Simulation summary

Formula & Symmetry & Method & Formation enthalpy [eV/atom] & experiment \\
\hline
trigonal yttrium titanium iridium oxide Y7TiIr16O48 & P31m & r2SCAN meta-GGA & -1.6 & - \\
cubic actinium thorium oxide Ac2Th2O7 & Fd-3m & r2SCAN+rVV10 & -3.9 & - \\
cubic iridium cadmium phosphide Ir3Cd2P & P4_132 & r2SCAN meta-GGA & -0.2 & - \\
orthorhombic Ba2TiO4 & Pnma & HSE06 hybrid DFT & -3.1 & Ba2TiO4 (P21/c): formation enthalpy = -2243 kJ/mol \\
Zr2NiPdSn2 & P-4m2 & r2SCAN meta-GGA & -0.8 & - \\
hexagonal ErAuSn intermetallic & P6_3mc & r2SCAN meta-GGA & -0.9 & - \\
orthorhombic Mn5Si3B & Cmc2_1 & r2SCAN meta-GGA & -0.2 & - \\
monoclinic scandium zirconium tungsten nitride Sc5Zr2WN8 & C2/m & r2SCAN meta-GGA & -1.9 & - \\
trigonal Rb4ScHf2SnSbO12 & P3m1 & DFT (PBEsol) & -2.4 & - \\
CsSc21As18Te6 & P-31m & r2SCAN+rVV10 & -1.5 & - \\
Zn4TeSe2S & I-42m & HSE06 hybrid DFT & -0.8 & - \\
orthorhombic perovskite GdGaO3 & - & r2SCAN meta-GGA & -2.9 & - \\
monoclinic Bi2TeF4 & Cm & r2SCAN+D4 & -1.9 & - \\
cubic lithium indium nitride Li3InN2 & Ia-3 & r2SCAN meta-GGA & -0.4 & - \\
triclinic Lu7AgGe4O20 & P-1 & r2SCAN meta-GGA & -2.8 & - \\
monoclinic RbSr3Cu11CoO16 & C2/m & HSE06 hybrid DFT & -1.2 & - \\